Computed values

With MACE-MPA-0 (machine-learned potential), we obtain for cesium zinc trifluoride (CsZnF3) in #221 a shear modulus (Hill average) of 30.41 GPa, a Young's modulus (Hill average) of 78.09 GPa, a highest zone-centre vibration of the computed cell of 371.6 cm⁻¹, a Poisson's ratio (Hill average) of 0.284, a longitudinal speed of sound in a polycrystal of 4.335 km/s and a transverse speed of sound in a polycrystal of 2.382 km/s. Calculations on ordered MgHf0.5Ti0.5N2 in #2 (P-1 order) with r2SCAN meta-GGA yield a formation energy of -1.67 eV/atom. Calculations on In2Ga2Al3As7 in #160 with r2SCAN meta-GGA yield a calculated band gap of 0.61 eV. Calculations on silver gallium sulfide (AgGaS2) in #156 (-3% uniaxial strain along [11-20]) with r2SCAN meta-GGA yield a volume of 19.5 Å³/atom. Measurements on unstrained AgGaS2 (I-42d) find a volume of 21.15 Å³/atom (diffraction).